Formula, Symmetry, Method, Remark, Bulk modulus [GPa], observed
Eu2SeS3, Imm2, PET-OMat-S (machine-learned potential), -, 35, -
CdPSe₂S, "C2/m, No. 12", rVV10, -, 30, -
Pt₄Th₃, "R-3, No. 148", PET-OMat-S (machine-learned potential), -, 127, -
Fr2Cs2CuBr3, Cmmm, GGA-PBEsol, -, 11, -
NiZr₂GeSi, "C2/m, No. 12", PET-OMat-S (machine-learned potential), -, 146, -
PtTi₂SiGe, "Pmc2₁, No. 26", r²SCAN, -, 169, -
γ-nickel orthosilicate, -, GGA-PBEsol, -, 223, "bulk modulus 233 GPa (single crystal, single-crystal X-ray compression)"
In₈PdCa₂, "P4/mmm, No. 123", HSE, -, 47, -
Au5Ga2Sn2, P-1, r²SCAN, -, 89, -
Y3PtAl3Si2, P-62m, r²SCAN, -, 106, -
HfSc₂BaO₆, "Pmc2₁, No. 26", GGA-PBEsol, -, 165, -
In₃AlRu₄La₂B₂, "I4mm, No. 107", PET-MAD-S 1.6 (machine-learned potential), -, 115, -
Ga₃AlMg₄S₁₀, "Cm, No. 8", MACE-MPA-0+D3(BJ) (machine-learned potential), -, 50, -
RuWV₄, "P4/mmm, No. 123", PET-OMat-S (machine-learned potential), -, 218, -
Sr2InGa3O8, R-3m, r²SCAN, -, 145, -
Si₂Ge₃C₃, "Cm, No. 8", GFN1-xTB (tight binding), -, 133, -
Cu₁₃Ni₂, "P-1, No. 2", MEAM (force field), -, 148, -
BiAg₄Mg₄Sb₃, "I4mm, No. 107", MACE-MPA-0 (machine-learned potential), -, 51, -
V₂RbCsN₄, "F-43m, No. 216", r²SCAN, -, 116, -
V₅NbTa₈, "Pm, No. 6", PET-OMat-S (machine-learned potential), -, 176, -
In₃MnZr, "P2/m, No. 10", PET-OMat-S (machine-learned potential), not the ground state, 67, -
AlCu₂Ta, "P4mm, No. 99", SevenNet-l3i5 (machine-learned potential), -, 148, -
W₃SiGe₅, "C2, No. 5", PET-OMAD-S (machine-learned potential), -, 192, -
BaPtAl2, R3m, SevenNet-0 (machine-learned potential), -, 60, -